DFT results

1. rock-salt tantalum carbide, at 3 GPa: PBEsol (remark: doubtful) shear modulus (Hill average) 235.7 GPa, Poisson's ratio (Hill average) 0.231, longitudinal speed of sound in a polycrystal 6.758 km/s, transverse speed of sound in a polycrystal 3.999 km/s, elastic Debye temperature 595.3 K [expt.: TaC (B1, Fm-3m) at ambient pressure: shear modulus = 220 GPa (300 K); TaC (Fm-3m) at ambient pressure: Poisson's ratio = 0.24 (298 K); TaC (rock salt, Fm-3m) at ambient pressure: Debye temperature = 590 K (powder, calorimetric, specific heat)]
2. HfNbC<sub>2</sub> [P4/mmm, No. 123]: PET-OMat-S (machine-learned potential) shear modulus (Hill average) 178.0 GPa, Young's modulus (Hill average) 434.2 GPa, elastic constant C11 488.5 GPa, elastic constant C12 169.7 GPa, elastic constant C13 112.0 GPa, elastic constant C33 555.4 GPa
3. FePtGeSi [P2<sub>1</sub>, No. 4]: PET-OMat-S (machine-learned potential) shear modulus (Hill average) 49.52 GPa, Young's modulus (Hill average) 132.1 GPa, Poisson's ratio (Hill average) 0.334, longitudinal speed of sound in a polycrystal 4.341 km/s, transverse speed of sound in a polycrystal 2.166 km/s, elastic Debye temperature 301.4 K
4. SnSe (tin monoselenide) [Fm-3m, No. 225], on the lattice of CdSe: PBE shear modulus (Hill average) 30.53 GPa, Young's modulus (Hill average) 82.34 GPa, elastic constant C11 228.9 GPa, elastic constant C12 21.37 GPa, elastic constant C44 8.99 GPa, Poisson's ratio (Hill average) 0.348 [expt.: unstrained SnSe (Pnma): shear modulus = 9.7 GPa (ultrasonic pulse echo); unstrained SnSe (α, Pnma): Young's modulus = 39 GPa, Poisson's ratio = 0.22]
5. TaRe<sub>2</sub> [I4/mmm, No. 139]: PET-OMat-S (machine-learned potential) shear modulus (Hill average) 133.7 GPa, Young's modulus (Hill average) 347.6 GPa, elastic constant C11 454.4 GPa, elastic constant C12 213.4 GPa, elastic constant C13 204.8 GPa, elastic constant C33 453.4 GPa
6. Al2 Lu1 O6 Y1 [No. 164]: MACE-MPA-0+D3(BJ) (machine-learned potential) shear modulus (Hill average) 86.02 GPa, Young's modulus (Hill average) 222.2 GPa, elastic constant C11 246.0 GPa, elastic constant C12 121.2 GPa, elastic constant C13 148.4 GPa, elastic constant C33 285.8 GPa
7. Fe2PtNi [Pmmm]: MACE-MPA-0 (machine-learned potential) shear modulus (Hill average) 78.46 GPa, Young's modulus (Hill average) 206.8 GPa, Poisson's ratio (Hill average) 0.318, longitudinal speed of sound in a polycrystal 4.990 km/s, transverse speed of sound in a polycrystal 2.580 km/s, elastic Debye temperature 366.9 K
8. BaAuBi [P63/mmc]: r²SCAN shear modulus (Hill average) 24.15 GPa, Young's modulus (Hill average) 61.22 GPa, elastic constant C11 100.2 GPa, elastic constant C12 47.91 GPa, elastic constant C13 19.49 GPa, elastic constant C33 53.21 GPa